DFT (LDA) run on ZnAl2Te4 in P-42m finished: computed smallest direct gap = 1.385 eV
DFT (r2SCAN) run on hexagonal Mn3Ge in P6_3/mmc, biaxial ε_∥ = -1.2%, (11-20) plane finished: strain normal to the (11-20) plane = 0.423 %
WC run on Pb6S5 in C2/m, biaxial ε_∥ = +2%, (001) plane finished: density of states within about 0.4 eV of the Fermi level = 0.189 states/eV per atom
DFT (LDA) run on RbKCa2Sb2 in P4mm finished: computed band gap = 1.34 eV
PET-OMAD-S (machine-learned potential) run on C54 TiGe2, -1.5% axial strain along [001] at fixed cross-section (remark: without LO-TO splitting) finished: highest zone-center phonon frequency = 332 cm-1
BEEF-vdW run on MgScPt in Cmcm, -3% biaxial strain in the (001) plane finished: volume = 18.6 Å³/atom
DFT (r2SCAN) run on YPdAuAg in I-4m2 finished: density = 11.03 g/cm³, mean distance to the nearest neighbour = 2.982 Å, lattice constant a = 4.235 Å, lattice constant c = 8.397 Å, mean distance from the Y site to its 12 nearest neighbours = 2.986 Å
PET-OMAD-S (machine-learned potential) run on ScSbSe3 in P2_1/m (remark: without LO-TO splitting) finished: highest zone-center phonon frequency = 273 cm-1
DFT (LDA) run on LuCoIrGe2 in I-4m2 finished: density of states within about 0.2 eV of the Fermi level = 0.476 states/eV per atom
mBEEF run on TiAu2 in I4/mmm, biaxial ε_∥ = -1.2%, (100) plane finished: net magnetic moment = 0.16 μB/atom
hybrid DFT (HSE06) run on KGaF4 in P4/mmm (remark: doubtful: two programs disagree under PBEsol) finished: mean distance to the nearest neighbour = 2.060 Å, lattice constant a = 3.819 Å, lattice constant c = 6.324 Å
r2SCAN+SOC run on YTa3Al8 in R3m, cell parameters taken from YZr3Al8 finished: density of states within about 0.4 eV of the Fermi level = 0.485 states/eV per atom
HLE16 run on LiLuRuH6 in F-43m finished: mean electron effective mass = 0.65 m_e
SOGGA run on Li3TaS4 in P-43m finished: bulk modulus = 12 GPa
HLE17 run on MgZn3S4 in P-4m2, on the lattice of MgCd3S4 finished: computed smallest direct gap = 2.592 eV; vs experiment: Zn0.75Mg0.25S (alloy, P63mc): band gap = 3.95 eV (film, 300 K, optical transmission)
PET-OMat-S (machine-learned potential) run on KCuTe in P-6m2 finished: lowest optical phonon at the zone centre (negative if imaginary) = 80.20 cm⁻¹
hybrid DFT (HSE06) run on WTi3Si3Ge in Pm finished: density of states within about 0.2 eV of the Fermi level = 0.347 states/eV per atom
hybrid DFT (HSE06) run on PbGe in P6_3mc, cell parameters taken from SnGe finished: computed band gap = 0.00 eV
DFT (r2SCAN) run on Zr2W3Al in R-3m finished: density of states within about 0.2 eV of the Fermi level = 0.928 states/eV per atom, Drude plasma energy (mean over directions) = 4.825 eV, Drude plasma energy (in the basal plane) = 5.056 eV, Drude plasma energy (along c) = 4.325 eV, resistivity times mean free path, ρλ (mean over directions) = 9.393 10⁻¹⁶ Ω m², resistivity times mean free path, ρλ (in the basal plane) = 8.665 10⁻¹⁶ Ω m²
r2SCAN+D3(BJ) run on BeSe in P-3m1 finished: lowest optical phonon at the zone centre (negative if imaginary) = 96.25 cm⁻¹
DFT-PBEsol run on Ga3In2N4Sb in Cm finished: density of states within about 0.2 eV of the Fermi level = 0.120 states/eV per atom
DFT (r2SCAN) run on ZrCuGa in F-43m finished: formation energy = -0.45 eV/atom
PET-OMat-S (machine-learned potential) run on A15 V3Sb finished: lowest optical phonon at the zone centre (negative if imaginary) = 106.6 cm⁻¹
SCAN run on powellite (CaMoO4), biaxial ε_∥ = -2%, (001) plane finished: volume = 12.5 Å³/atom; vs experiment: unstrained CaMoO4 (I41/a): volume = 12.99 Å³/atom (298 K, diffraction)
N12 run on TaVIr2O8 in Immm finished: volume = 10.6 Å³/atom
HISS+SOC run on Cd4ZnHgSe6 in Cm finished: volume = 27.4 Å³/atom
hybrid DFT (HSE06) run on Cd2Zn2S3Se in Cmm2, +2.4% uniaxial strain along [010] finished: computed band gap = 2.22 eV
optB86b-vdW run on VTaRh6 in P4/mmm finished: formation energy = -0.49 eV/atom
HSE12 run on TiO in P-62m, biaxial ε_∥ = +4.5%, (0001) plane finished: volume = 10.7 Å³/atom; vs experiment: unstrained TiO (Fm-3m): volume = 9.11 Å³/atom (diffraction)
DFT (r2SCAN) run on BaCa5Sr2Ta4O18 in P-6 finished: highest zone-centre vibration of the computed cell = 807.2 cm⁻¹
BLYP run on CrMn2Si in Fm-3m finished: density of states within about 0.2 eV of the Fermi level = 0.806 states/eV per atom, mean Fermi velocity = 2.256 10⁵ m/s
PBEsol+SOC run on YZrIn2 in Fm-3m finished: density of states within about 0.2 eV of the Fermi level = 1.250 states/eV per atom